Computed values

r2SCAN+rVV10 run on bismuth titanium aluminum oxide (Bi2TiAlO6) [Amm2] finished: electronic density of states near the Fermi level (within about 0.2 eV) = 0.252 states/eV per atom, electron spin polarization in an energy window around E_F = 50.68 %, largest single-site spin moment (m_max) = 0.532 μ_B
GGA-PBE run on AlTaO4 (aluminum tantalate) [I-4m2] finished: volume per atom = 11.8 Å^3/atom; vs observed: AlTaO4 (C2/m): volume 11.73 Å³/atom (diffraction)
r²SCAN run on CoB [Cmcm] finished: minimum optical phonon frequency ω_min at the Γ point (imaginary modes negative) = 193.2 1/cm
HSE06@PBE run on hafnium zirconium selenide (Hf2ZrSe6) [P-3m1], under biaxial strain of -0.8% in the (0001) plane finished: calculated minimum direct energy gap = 2.022 eV
BLYP run on Te (tellurium) [Pm-3m] finished: electronic density of states near the Fermi level (within about 0.2 eV) = 0.657 states/eV per atom, avg. Fermi velocity v_F = 14.24 10⁵ m/s
GGA-PBE run on Pt-Au-Sn compound PtAuSn8 [C222] finished: volume per atom = 25.6 Å^3/atom
r²SCAN run on Co-Al compound CoAl3 [P4/mmm], under biaxial strain of +1.6% in the (001) plane finished: minimum optical phonon frequency ω_min at the Γ point (imaginary modes negative) = 122.6 1/cm
GGA-PBEsol run on Zr3Ge3N8 [Imm2] (remark: doubtful) finished: direction-averaged hole mass m_h (harmonic mean) = 2.646 m0
MACE-MPA-0 (machine-learned potential) run on V-Zr compound VZr [Pm-3m], +1.2% [001] uniaxial strain finished: strain energy per atom = 0.727 meV atom⁻¹, uniaxial stress σ (positive in tension) = 1.054 GPa
PET-OMat-S (machine-learned potential) run on yttrium scandium indium nitride (YScInN3) [P-3m1], 0% unlike-species pairs, P-3m1 ordering finished: formation enthalpy = -1.13 eV per atom
EAM (force field) run on Ta-W compound TaW [Cmmm], -3% [100] uniaxial strain finished: volume per atom = 16.6 Å^3/atom
PW91 run on tungsten iridium oxide (WIrO4) [Cmmm], -2.4% [010] uniaxial strain finished: electronic density of states near the Fermi level (within about 0.2 eV) = 0.313 states/eV per atom, strain energy per atom = 8.096 meV atom⁻¹, uniaxial stress σ (positive in tension) = -9.342 GPa